DFT results

Formula	Space group	System	Method	Remark	Result	experiment
AlCuLu(10-10) slab	No. 189	12.1 Å thick film	GGA-PBEsol	-	calculated VBM–CBM gap 0.00 eV	-
Fe₄MnSc	No. 216	-	r2SCAN+rVV10	-	near-Fermi-level density of states (DOS, window half-width ≈ 0.4 eV) 1.116 states/eV per atom; electron spin polarization in an energy window around E_F -60.11 %; maximum site-projected spin moment 3.844 μ_B	-
MnN(1 1 0) slab	No. 87	15.8 Å thick film	GGA-PBEsol	-	surface energy 1.00 J/m2	-
La₄N₂O	No. 166	-	MACE-MPA-0 (machine-learned potential)	without LO-TO splitting	top zone-centre optical mode 300 cm⁻¹	-
AgCu2BiF8	I422	neutral Ag interstitial, 24-atom cell	DFT-LDA	doubtful	net spin magnetisation per cell 0.000 μ_B; maximum site-projected spin moment 0.001 μ_B	-
PtSnS₂Te₂	No. 156	Cl_S (site 1 of 2), site fraction 1/8	PET-MAD-S 1.6 (machine-learned potential)	doubtful: it includes the strain energy of another functional's geometry	substitution energy -0.26 eV	-
PtBr₂I₂	No. 2	I_Br× (site 1 of 2), simulation box of 30 atoms	HSE06+D3(BJ)	-	calculated widest DOS gap near the Fermi level E_F 1.603 eV; calculated E_LUMO − E_HOMO 1.603 eV	-
HP2-SiS₂	No. 14	Te_Si (site 2 of 3), site fraction 1/12	GGA-PBEsol	-	substitution energy 2.89 eV	-
Sc₄ZnC₂Bi	No. 187	W_Sc (site 2 of 2), site fraction 1/16	PET-MAD-S 1.6 (machine-learned potential)	-	substitution energy 0.50 eV	-
ZrMgNa₂Se₄	No. 10	Na_Zr×, 32-atom host supercell, chemical potentials taken from the elemental phases	MS2	doubtful: it includes the strain energy of another functional's geometry	defect formation enthalpy ΔH_f 5.05 eV	-
Cu₂Nb(1 0 1) slab	No. 139	10.5 Å thick film	r²SCAN	-	mean nearest-neighbour distance 2.528 angstrom; slab thickness between the outermost nuclei 9.395 angstrom; minimum nearest-neighbour distance 2.435 angstrom	-
AuLiC₂(11-20) slab	No. 187	13.1 Å thick film	HISS+SOC	-	electron affinity 4.70 eV	-
RhIrGe₄	No. 141	-	r2SCAN+SOC	-	formation enthalpy -0.24 eV per atom	-
Ga₃InBa₂Ge₄	No. 115	V_Ga× (5-fold site), 30-atom host supercell, chemical potentials taken from the elemental phases	PET-MAD-S 1.6 (machine-learned potential)	-	defect formation enthalpy ΔH_f 0.76 eV	-
NbZrSi₂As₂	No. 99	Hf_Zr, site fraction 1/4	r2SCAN+SOC	-	near-Fermi-level density of states (DOS, window half-width ≈ 0.4 eV) 0.263 states/eV per atom	-
Zr4In2N	I41/amd	(110) surface, 7.8 Å film	DFT-LDA	-	work function Φ 3.81 eV	-
NbTa₅Hf₂C₆	No. 160	well-separated dopants	HSE	doubtful: it includes the strain energy of another functional's geometry	pair association energy (negative favors association) -0.042 eV	-
IrZrGe	No. 62	-	HSE	-	Debye characteristic temperature from elastic data 388.2 K	Debye temperature = 374 K (polycrystal, calorimetric, T^3 term of low-temperature specific heat)
LaO(0 0 1) slab	No. 217	11.1 Å thick film	HSEsol	-	work function Φ 2.39 eV	-
Ag₄LaBa₃	No. 123	Ba_La×, simulation box of 32 atoms	r²SCAN	-	near-Fermi-level density of states (DOS, window half-width ≈ 0.4 eV) 0.814 states/eV per atom	-
Sr2Ni2As2N	C2/m	(010) surface, 9.9 Å film	HSE	-	calculated VBM–CBM gap 0.00 eV	-
CsCl-type ThSb	-	-	HSE	-	near-Fermi-level density of states (DOS, window half-width ≈ 0.2 eV) 0.829 states/eV per atom; Fermi velocity averaged over the Fermi surface 4.883 10⁵ m/s	-
AlCo₃Nb₂	No. 194	-	GGA-PBEsol	-	second-order elastic constant C33 373.2 GPa; second-order elastic constant C44 52.41 GPa; Poisson's ratio (Voigt–Reuss–Hill average) 0.323; polycrystalline P-wave velocity 6.405 km/s; polycrystalline transverse sound velocity 3.274 km/s; Debye characteristic temperature from elastic data 466.3 K	-
Co₅Ir(0 1 0) slab	No. 8	3.8 Å thick film	GGA-PBEsol	-	work function Φ 4.67 eV	-